Na3BrI2 (Cm, no. 8), ordered variant in P1; PBEsol (remark: doubtful); hole effective mass m_h* harmonically averaged over directions 1.367 m₀
Zr3TeS5 (P31m, no. 157); r2SCAN (remark: doubtful: it includes the strain energy of another functional's geometry); formation enthalpy -1.70 eV/atom
2H-WTe2 (P63/mmc), +1.5% uniaxial strain along [11-20]; rev-vdW-DF2; median energy of optical transitions 3.225 eV; energy difference ΔE with respect to the unstrained lattice 2.126 meV per atom; tension-positive uniaxial stress 1.775 GPa
PdIr (I41/amd, no. 141); LDA; volume per atom 14.0 A^3/atom
LiNbO3-type TaLiO3, +2% strain along [1-100], no Poisson relaxation; r2SCAN0; calculated E_gap 6.30 eV [experiment: unstrained TaLiO3 (R3c): band gap 4.8 eV (powder, UV-vis diffuse reflectance)]
Ti2SnSrO6 (R3, no. 146), at p = 4 GPa; M06-2X; calculated minimum direct band gap 6.113 eV
PbAgOBr (P4/nmm, no. 129), at p = 2 GPa; r2SCAN+rVV10; volume per atom 24.2 A^3/atom
HfTiGe (P4/nmm), +3% biaxial strain in the (110) plane, other dimensions held; PET-OMAD-S (machine-learned potential); energy difference ΔE with respect to the unstrained lattice 28.54 meV per atom; direction-averaged in-plane stress σ_ip (positive for tension) 8.290 GPa